Crystal  Space group  Case  expt.  Functional  Remark  Result
MgCdS₂ (magnesium cadmium sulfide)  P-4m2  (001) plane strained biaxially by -2.4%  -  DFT (r2SCAN)  -  strain energy 4.781 meV per atom; mean in-plane stress (negative in compression) -1.310 GPa
Ti₃VAl₂N₂ (titanium vanadium aluminum nitride)  P3m1  -  -  hybrid DFT (HSE06)  -  calculated E_g 0.00 eV
Ba₄AsP₁₁  P1  -  -  DSH  -  calculated E_g^dir 2.288 eV
Zn₂Sb (zinc antimonide)  P6₃/mmc  using the Au₂Sb cell parameters  -  DFT (r2SCAN)  -  density of states N(E) averaged over approximately E_F ± 0.2 eV 0.435 states/eV per atom; direction-averaged Drude plasma frequency 7.877 eV; bare in-plane plasma frequency ω_p,ab 7.194 eV; ħω_p,c 9.091 eV; ρ_0λ averaged over transport directions 9.329 10⁻¹⁶ Ω m²; in-plane ρλ product 10.85 10⁻¹⁶ Ω m²
Y₂Pt₂Sn intermetallic  Immm  -  -  SOGGA  doubtful: it includes the strain energy of another functional's geometry  E_form -1.07 eV atom⁻¹
Cs₄Ba₃SrBi₄ intermetallic  I-42m  -  -  hybrid DFT (HSE06)  -  E_form -0.82 eV atom⁻¹
CdHg₂Te₃ (cadmium mercury telluride)  I-4m2  -  -  DFT (r2SCAN)  doubtful: two programs disagree under PBEsol  orientation-averaged phonon thermal conductivity at 300 K 0.959 W/(m·K); 300 K lattice thermal conductivity (LTC) transverse to the c axis 1.036 W/(m·K); κ_L along the c axis at 300 K 0.806 W/(m·K); direction-averaged lattice contribution to the thermal conductivity at 300 K with every element isotopically pure 0.961 W/(m·K)
Sc₃Hf₂AlRh₆ intermetallic  Immm  (010) plane strained biaxially by -3.6%  -  DFT (LDA)  -  density of states N(E) averaged over approximately E_F ± 0.4 eV 0.520 states/eV per atom
Ca₂Sr₂I₃Br₅  Cm  -  -  HSE06+D3  -  highest phonon frequency at q = 0 for the cell used in the calculation 206.3 cm^-1; mixing energy relative to SrCaI₄ and SrCaBr₄ in the P2/m structure 2.779 meV per atom
BeAgAuSiS4  I-4  -  -  hybrid DFT (HSE06)  doubtful: it includes the strain energy of another functional's geometry  mixing energy relative to BeAg₂SiS₄ and BeAu₂SiS₄ in the I-4 structure -2.449 meV per atom
KNaCs₂Se₂ (potassium sodium cesium selenide)  P4mm  -  -  r²SCAN+D3(BJ)  -  calculated E_g 1.98 eV
GaAl₅As₆ (gallium aluminum arsenide)  C222  -  -  PET-OMAD-S (machine-learned potential)  -  Hill shear modulus 36.66 GPa; VRH Young's modulus 92.96 GPa; Poisson's ratio from the Hill-averaged bulk and shear moduli 0.268; theoretical Vickers hardness (H_v, empirical model) 5.536 GPa; aggregate compressional wave velocity V_P 5.406 km/s; transverse sound velocity v_t of the polycrystalline aggregate 3.044 km/s
CdPb₄Se₂Te₃  R3m  -  -  DFT (LDA)  doubtful: it includes the strain energy of another functional's geometry  E_form -0.40 eV atom⁻¹
SrCaN₁₂ (strontium calcium nitride)  F222  -  -  DFT (PBEsol)  -  static relative permittivity 7.1
InCuSr₂O₃S  P4/nmm  (001) plane strained biaxially by +0.8%  unstrained InCuSr2O3S (P4/nmm): band gap 2.29 eV (powder, diffuse reflectance)  hybrid DFT (HSE06)  -  calculated E_g^dir 1.972 eV; strain energy 1.202 meV per atom; mean in-plane stress (negative in compression) 1.460 GPa
HfTaNi₄Si₄ (hafnium tantalum nickel silicide)  Cmmm  at p = 20 GPa  -  hybrid DFT (HSE06)  -  calculated E_g 0.00 eV
1T-NbTe₂  P-3m1  at p = 2 GPa  NbTe2 (C2/m) at ambient pressure: band gap 0 eV (a metal, no gap)  HSE06+D3(BJ)  -  calculated E_g 0.00 eV
Y3Zr  Pm-3m  -  -  DFT (PBEsol)  without LO-TO splitting  maximum zone-center phonon frequency (no LO-TO splitting) 151 cm^-1
Sc2BiSe  R-3m  -  -  hybrid DFT (HSE06)  -  elastic-constant Debye temperature T_D 300.8 K
CaAu₂GeSe₂Te₂  C2  -  -  DFT (PBEsol)  without LO-TO splitting  maximum zone-center phonon frequency (no LO-TO splitting) 255 cm^-1
Lu₅YO₉ (lutetium yttrium oxide)  P3m1  -  -  AM05  -  calculated E_g^dir 3.894 eV
LaNiAl₃ intermetallic  I-4m2  -  -  DFT (r2SCAN)  -  density of states N(E) averaged over approximately E_F ± 0.2 eV 0.539 states/eV per atom
NbLi₃S₃Te  R3m  -  -  DFT (PBEsol)  -  static relative permittivity 4.5
MoAs₂ (molybdenum arsenide)  C2/m  -  -  DFT (r2SCAN)  -  density of states N(E) averaged over approximately E_F ± 0.2 eV 0.329 states/eV per atom; Hill shear modulus 95.47 GPa; VRH Young's modulus 236.4 GPa; Poisson's ratio from the Hill-averaged bulk and shear moduli 0.238; aggregate compressional wave velocity V_P 5.886 km/s; transverse sound velocity v_t of the polycrystalline aggregate 3.452 km/s